{"formula": "AuRbTe", "sg": "P63/mmc", "xc": "r2SCAN", "volume [Å³/atom]": 34, "experiment": "volume = 32.81 Å³/atom (diffraction)"}
{"formula": "AlGaO3", "sg": "R3m", "case": "-0.5% (0001) biaxial strain", "xc": "PET-OMat-S+D3(BJ) (machine-learned potential)", "strain energy per atom [meV per atom]": 0.606, "avg. in-plane stress (+ = tension) [GPa]": -1.863}
{"formula": "Ru3LaB2", "sg": "P6/mmm", "xc": "PET-OMAD-S (machine-learned potential)", "second-order elastic constant C44 [GPa]": 82.77, "maximum zone-centre phonon frequency ω_max of the modelled cell [cm^-1]": 662.7, "Hill-averaged Poisson ratio": 0.334, "vL (polycrystal) [km/s]": 5.746, "polycrystalline shear wave velocity [km/s]": 2.869, "θD from elastic constants [K]": 404.0}
{"formula": "B2 MgLa", "sg": "Pm-3m", "xc": "r2SCAN", "electron-phonon resistivity at 300 K [uOhm cm]": 60}
{"formula": "Al2WHf3C2", "sg": "P3m1", "xc": "PBEsol", "ρ_calc [g cm⁻³]": 10.82, "mean nearest-neighbour distance [Å]": 2.369, "lattice parameter along the a axis [Å]": 3.174, "unit-cell parameter c [Å]": 14.02, "mean bond length between the Hf site and its 3 nearest neighbours [Å]": 2.228}
{"formula": "GaBP2", "sg": "P3m1", "case": "-2% (0001) biaxial strain", "xc": "PBE", "remark": "doubtful: the gap is so narrow that the bands may be crossed or inverted", "calculated lowest direct band-gap energy E_dir [eV]": 1.131}
{"formula": "TiPbO3", "sg": "P4mm", "case": "biaxially strained by +2.25% in the (001) plane, cell otherwise fixed", "xc": "r2SCAN0", "calculated band gap [eV]": 4.0}
{"formula": "YLaO3", "sg": "P3m1", "case": "under 6 GPa pressure", "xc": "PBEsol", "lattice parameter along the a axis [Å]": 3.748, "unit-cell parameter c [Å]": 5.757, "ρ_calc [g cm⁻³]": 6.538, "mean nearest-neighbour distance [Å]": 2.284, "shortest Y–neighbor distance in the first coordination shell [Å]": 2.180, "largest Y–ligand distance in the first coordination shell [Å]": 2.210}
{"formula": "wurtzite ZnO", "case": "uniaxial strain ε = +2% along [0001]", "xc": "PBEsol+D3", "volume [Å³/atom]": 12, "experiment": "unstrained ZnO (P63mc): volume = 11.90 Å³/atom (293 K, diffraction)"}
{"formula": "fcc Au", "xc": "PBE", "volume [Å³/atom]": 18, "experiment": "volume = 16.96 Å³/atom (diffraction)"}
{"formula": "AlScYN3", "sg": "P3m1", "xc": "PBEsol", "volume [Å³/atom]": 11}
{"formula": "NiRu", "sg": "R-3m", "xc": "r2SCAN", "volume [Å³/atom]": 12}
{"formula": "Nb2C", "sg": "P-3m1", "case": "at 12 GPa", "xc": "r2SCAN", "density of states within about 0.2 eV of the Fermi energy [states/eV per atom]": 0.356, "⟨vF⟩ [10⁵ m/s]": 3.476, "polarization-averaged intraband plasma energy [eV]": 3.304, "in-plane Drude plasma frequency [eV]": 3.231, "Drude plasma frequency for light polarized along c [eV]": 3.445, "directionally averaged resistivity–mean free path product [10⁻¹⁶ Ω m²]": 22.76}
{"formula": "cubic BAs", "sg": "F-43m", "xc": "PBEsol", "Hill-averaged Poisson ratio": 0.146, "Vickers hardness predicted by an empirical model [GPa]": 19.48, "vL (polycrystal) [km/s]": 7.700, "polycrystalline shear wave velocity [km/s]": 4.957, "θD from elastic constants [K]": 679.6, "experiment": "Poisson's ratio = 0.22 (cubic), microindentation hardness = 19 GPa (sphalerite, approximate value), Debye temperature = 668 K (single crystal, calorimetric, low-temperature heat capacity)"}
{"formula": "TaMo2", "sg": "I4/mmm", "xc": "EAM (force field)", "bulk elastic modulus [GPa]": 238}
{"formula": "PbSn3Se4", "sg": "Pm-3m", "xc": "r2SCAN+rVV10", "calculated band gap [eV]": 0.0}
{"formula": "ordered AlP0.5Sb0.5", "sg": "R-3m", "xc": "LDA", "calculated band gap [eV]": 0.0}
{"formula": "rock-salt ZnS", "xc": "PW91", "remark": "doubtful", "density of states within about 0.2 eV of the Fermi energy [states/eV per atom]": 0.085}
{"formula": "HfCo2Si2", "sg": "I4/mmm", "xc": "PET-OMAD-S (machine-learned potential)", "GH [GPa]": 103.6, "polycrystalline Young's modulus (Hill) [GPa]": 262.7, "second-order elastic constant C11 [GPa]": 291.5, "second-order elastic constant C12 [GPa]": 138.7, "second-order elastic constant C13 [GPa]": 129.3, "second-order elastic constant C33 [GPa]": 323.5}
{"formula": "SnZnLu", "sg": "F-43m", "xc": "r2SCAN", "calculated band gap [eV]": 0.0}
{"formula": "AuCuIn2", "sg": "P-3m1", "xc": "r2SCAN", "heat of formation [eV per atom]": -0.2}
{"formula": "B2 AlIr", "case": "under 4 GPa pressure", "xc": "r2SCAN", "electron-phonon coupling constant λ": 0.094, "electron MFP at room temperature [nm]": 129.9}
{"formula": "cassiterite (SnO2)", "case": "+0.75% (001) biaxial strain", "xc": "LDA", "calculated band gap [eV]": 1.0, "experiment": "unstrained SnO2 (P42/mnm): band gap = 3.5 eV (approximate)"}
{"formula": "MoW2", "sg": "I4/mmm", "xc": "PET-OMAD-S (machine-learned potential)", "volume [Å³/atom]": 16}
{"formula": "BeCdSSe", "sg": "P3m1", "xc": "PBEsol", "volume [Å³/atom]": 21}
{"formula": "rutile GeO2", "case": "-0.5% (001) biaxial strain", "xc": "PBEsol", "second-order elastic constant C33 [GPa]": 533.4, "second-order elastic constant C44 [GPa]": 146.1, "strain energy per atom [meV per atom]": 0.624, "avg. in-plane stress (+ = tension) [GPa]": -1.851, "Hill-averaged Poisson ratio": 0.263, "vL (polycrystal) [km/s]": 8.207, "experiment": "unstrained GeO2 (P42/mnm): C33 = 599.4 GPa (single crystal, ultrasonics), C44 = 161.5 GPa (single crystal, ultrasonics); unstrained GeO2 (rutile, P42/mnm): longitudinal speed of sound = 8.56 km/s (293 K, Hill average of single-crystal elastic constants, ultrasonic pulse); unstrained GeO2 (tetragonal, P42/mnm): Poisson's ratio = 0.26 (isotropic average)"}
{"formula": "zinc-blende GaAs", "case": "-2% (001) biaxial strain", "xc": "PET-MAD-S 1.6 (machine-learned potential)", "volume [Å³/atom]": 22, "experiment": "unstrained GaAs (F-43m): volume = 22.59 Å³/atom (diffraction)"}
{"formula": "PdCu2H2", "sg": "I4/mmm", "xc": "AM05", "density of states within about 0.2 eV of the Fermi energy [states/eV per atom]": 0.247}
{"formula": "alpha-BeO", "case": "under 12 GPa pressure", "xc": "PBEsol", "electron effective mass m* [m₀]": 0.63}
{"formula": "chalcopyrite GaLiTe2", "sg": "I-42d", "case": "under 2 GPa pressure", "xc": "r2SCAN", "electron effective mass m* [m₀]": 0.44}
{"formula": "SrCaS2", "sg": "P4/mmm", "xc": "PBEsol", "ρ_calc [g cm⁻³]": 3.226, "mean nearest-neighbour distance [Å]": 2.911, "average nearest-neighbor distance around Ca (CN = 6) [Å]": 2.912, "average nearest-neighbor distance around Sr (CN = 6) [Å]": 2.912}
{"formula": "RuIrGeSi", "sg": "P4mm", "xc": "r2SCAN+SOC", "heat of formation [eV per atom]": -0.3}